Calculated properties

GeO2 (001) surface (P43212, no. 96), 7.3 Å film by HSE06@PBE → calculated Eg^dir 3.719 eV; vs measured: bulk GeO2 (rutile, P42/mnm): band gap = 4.6 eV
SnGeO4 (100) surface (I-4m2, no. 119), 5.9 Å film by PBE → calculated Eg^dir 1.389 eV
MgTiO3, (0001) film, about 9 Å thick, with Ge for the outermost Mg by PBE → calculated Eg^dir 2.697 eV
Sc3AlN4 (010) surface (P21/m, no. 11), 4.6 Å film by SCAN → calculated Eg^dir 1.502 eV
wurtzite CuH (10-10) surface, 7.3 Å film by PBE+D3 → calculated Eg^dir 1.247 eV
Sc2F3Br3 (R3, no. 146), nanosheet, 2 layers by LDA → calculated Eg^dir 2.356 eV
ZnSnAsSb (11-20) surface (R3m, no. 160), 10.6 Å film by r2SCAN → calculated Eg^dir 0.484 eV
MoSSe (Cm, no. 8), nanosheet, 1 layer by r²SCAN+D3(BJ) → calculated Eg^dir 1.653 eV
TlPbI3 (Cmcm), (110) surface, 4.4 Å film by HSE03 → calculated Eg^dir 2.156 eV; vs measured: bulk TlPbI3 (Cmcm): band gap = 2.3 eV
Ge2SSe (P21/m, no. 11), nanosheet, 1 layer by HSE06@PBE → calculated Eg^dir 2.215 eV; vs measured: bulk Ge2SSe (alloy, Pnma): smallest direct gap = 1.38 eV (polarised absorption and photoreflectance)
CsO (010) surface (Immm, no. 71), 12.7 Å film by HSE06@PBE → calculated Eg^dir 2.571 eV
zinc-blende GaP (F-43m) by HSE06@PBE → calculated Eg^dir 2.790 eV; vs measured: smallest direct gap = 2.78 eV (E0 end point of the alloy series)
PtSnS (P213, no. 198) by PBEsol → calculated Eg^dir 0.969 eV
zinc blende BP (110) surface (F-43m, no. 216), 14.4 Å film by HSE06 → calculated Eg^dir 2.159 eV; vs measured: BP (F-43m): smallest direct gap = 4.25 eV (film, photo- and electroreflectance)
α-GeSe (Pnma), sheet, 3 layers by rev-vdW-DF2 → calculated Eg^dir 0.934 eV; vs measured: GeSe (Pnma): smallest direct gap = 1.52 eV (nanostructure, 4 layers, diffuse reflectance)
SiSn (0001) surface (R-3m, no. 166), 20.6 Å film, hydrogen-capped by LDA → calculated Eg^dir 0.492 eV
GeSiN2O (100) surface (P21, no. 4), 19.3 Å film by PBE0@PBE → calculated Eg^dir 5.283 eV
InGaN2 (100) surface (Pmn21, no. 31), 6.7 Å film by HSE06@PBE → calculated Eg^dir 1.954 eV; vs measured: In0.5Ga0.5N (alloy, wurtzite, P63mc): band gap = 1.75 eV (film, 295 K, optical absorption)
Al3PAs2 (100) surface (I-4m2, no. 119), 5.9 Å film by HSE06 → calculated Eg^dir 1.143 eV
Na2MgSn (P63/mmc, no. 194) by SCAN (remark: doubtful: the gap is so narrow that the bands may be crossed or inverted) → calculated Eg^dir 0.322 eV
ZrO2 (100) surface (P42/nmc, no. 137), 3.6 Å film by LDA → calculated Eg^dir 3.691 eV; vs measured: ZrO2 (tetragonal, P42/nmc): smallest direct gap = 5.87 eV (film, nanostructure, 5 nm layers in Al2O3 nanolaminate, Al2O3 absorption subtracted, optical transmission and reflection)
GaBN2 (11-20) surface (R3m, no. 160), 8.6 Å film by HSE06@PBE → calculated Eg^dir 3.376 eV
Bi2Te2Se (R3m, no. 160), nanosheet, 2 layers by LDA → calculated Eg^dir 0.545 eV; vs measured: bulk Bi2Te2Se (kawazulite, rhombohedral tetradymite-type, R-3m): band gap = 0.3 eV (single crystal, 295 K, infrared reflectance with Kramers-Kronig analysis)
Mo3S4Se2 (Cm, no. 8), nanosheet, 2 layers by PBE+D3(BJ) → calculated Eg^dir 1.161 eV